RbSr2V3O10 (P4/mmm) by DFT (r2SCAN) → largest single-site spin moment (m_max) 0.000 μ_B
Na2FeO3 (Cmc21) by vdW-DF2 → largest single-site spin moment (m_max) 2.773 μ_B
MnO (R-3m) by DFT (r2SCAN) → largest single-site spin moment (m_max) 4.425 μ_B [measured: ordered moment 4.7 μB (NaCl type, rhombohedrally distorted, for Mn)]
Sr3Mn2O5 (Immm) by PBE+U → largest single-site spin moment (m_max) 4.290 μ_B
AgCdCrF6 (P-31c) by PBE+U → largest single-site spin moment (m_max) 2.920 μ_B
La2FeAlO6 (R-3) by DFT (PBEsol) (remark: doubtful: the run may have ended in a false, metastable or unconverged electronic or spin state) → largest single-site spin moment (m_max) 1.990 μ_B
MgCoGeO4 (Pnma) by PBE+U → largest single-site spin moment (m_max) 2.740 μ_B
CrFeAs2 (Pmc2_1) by DFT (PBEsol) → largest single-site spin moment (m_max) 1.233 μ_B
Sr2MnMoO6 (P2_1/c) by DFT (r2SCAN) → largest single-site spin moment (m_max) 4.430 μ_B [measured: ordered moment 4.17 μB (for Mn, 1.8 K, neutron powder diffraction)]
Sr2LuNi3O8 (P4/mmm) by PBE+U → largest single-site spin moment (m_max) 1.550 μ_B
Hf2TiVO8 (Pm) by DFT (PBE) → largest single-site spin moment (m_max) 0.940 μ_B
α-bismuth ferrite by DFT (PBEsol) → largest single-site spin moment (m_max) 3.610 μ_B [measured: ordered moment 4.11 μB (rhombohedrally distorted perovskite, single crystal, for Fe)]